Calculated properties

At the the Wannier-Mott model (on r²SCAN's masses and permittivity) level, Lu₂ZnS₄ (space group Fd-3m, #227) (remark: by the Wannier-Mott model) shows a calculated binding energy of the exciton that the optical gap counts of 0.06 eV. According to r²SCAN0, K₂HfO₃ (space group Cmc2₁, #36) has a formation energy of -2.64 eV/atom. At the DFT (r2SCAN) level, Cs₂CaH₄ (space group I4/mmm, #139) shows a magnetic moment of 0.00 μB/atom. According to DFT (r2SCAN), GeTe (space group P2₁3, #198) (spin-paired calculation) has a volume of 30.2 Å³/atom. As measured, GeTe (Fm-3m) has a volume of 26.81 Å³/atom (diffraction). At the DFT (r2SCAN) level, La₃Mg₂TaO₉ (space group P2₁/c, #14) shows a shear modulus of 82 GPa and a Young's modulus of 206 GPa. According to DFT (r2SCAN), Y₂AsN₃ (space group Cm, #8) has a formation energy of -1.10 eV/atom. According to Boltzmann equation in r²SCAN+U, Tm₂CrSbO₇ (space group Imma, #74) (temperature: 300) has a mean width of the phonons, as a share of their frequency, in r2SCAN+U at 300 K of 4.3 % and a share of the lattice thermal conductivity that is tunnelling between modes at 300 K by the Boltzmann equation in r2SCAN+U of 23.79 %. At the HSE06+D3 level, ZnI (space group P63/mmc) shows a calculated band gap of 2.58 eV. At the r²SCAN+rVV10 level, BaSnO₂S (space group P4/mmm, #123) shows a bulk modulus of 108 GPa. At the DFT (r2SCAN) level, Na₃B₄C₄ (space group P-6m2, #187) shows a formation energy of -0.07 eV/atom. At the HSEsol level, CaSm₂Se₄ (space group I-42d, #122) (remark: 4f levels left out) shows a calculated least direct gap of 2.39 eV and a calculated band gap with spin-orbit coupling of 2.22 eV. At the DFT (r2SCAN) level, the (110) surface of LaAcAl2O6 (space group P4/mmm) (another cut) (remark: may be polar) shows a surface energy of 4.41 J/m2.